compound	space group	experimental value	functional	remark	result
tetragonal V2Mn5Co2Ga3	I4mm	-	r²SCAN	-	largest atomic moment 3.39 μB; magnetisation 0.27 T; size of the spin polarisation at Fermi level 6 %
monoclinic CsHgF4	C2/c	-	r²SCAN+rVV10	the magnetic order is undecided	largest atomic moment 0.34 μB; magnetisation 0.10 T; lead of parallel spins over the best other order -3 meV per magnetic atom
NbMoO4	P212121	-	r²SCAN+U	-	largest atomic moment 1.67 μB; magnetisation 0.00 T; lead of parallel spins over the best other order -4 meV per magnetic atom
trigonal VWCl6	P-31m	-	r²SCAN+U+rVV10	the magnetic order is undecided	largest atomic moment 1.89 μB; magnetisation 0.00 T
tetragonal TiTaPt4Zn2	P4/mmm	-	r²SCAN	the magnetic order is undecided	largest atomic moment 0.24 μB; magnetisation 0.07 T; size of the spin polarisation at Fermi level 40 %; lead of parallel spins over the best other order 2 meV per magnetic atom
Li18ZnNi3Mn4(CO3)8F18	P-1	-	r²SCAN	the magnetic order is undecided	largest atomic moment 4.26 μB; magnetisation 0.24 T; lead of parallel spins over the best other order -10 meV per magnetic atom
CuMg5O6	C2	-	r²SCAN+U	-	largest atomic moment 0.66 μB; magnetisation 0.00 T; lead of parallel spins over the best other order -23 meV per magnetic atom
triclinic YTiO3	P-1	YTiO3 (Pnma): ordered moment = 0.77 μB (powder, for Ti, low temperature, neutron diffraction), saturation moment per atom = 0.166 μB (single crystal)	r²SCAN+U	-	largest atomic moment 0.68 μB; magnetisation 0.00 T; lead of parallel spins over the best other order -17 meV per magnetic atom
ScTiH4	P4/mmm	-	r²SCAN+rVV10	-	largest atomic moment 0.54 μB; magnetisation 0.00 T; size of the spin polarisation at Fermi level 0.00 %; lead of parallel spins over the best other order -53 meV per magnetic atom
orthorhombic Os2O3Br4	Pmmm	-	r²SCAN+rVV10	-	largest atomic moment 0.38 μB; magnetisation 0.00 T; size of the spin polarisation at Fermi level 0.00 %; lead of parallel spins over the best other order -25 meV per magnetic atom
rhombohedral CuVO3	R-3c	-	r²SCAN	-	largest atomic moment 0.51 μB; magnetisation 0.00 T; size of the spin polarisation at Fermi level 100 %
Mn3Al18C11	P2/c	-	r²SCAN	the magnetic order is undecided	largest atomic moment 3.26 μB; magnetisation 0.27 T; size of the spin polarisation at Fermi level 39 %; lead of parallel spins over the best other order 0.0 meV per magnetic atom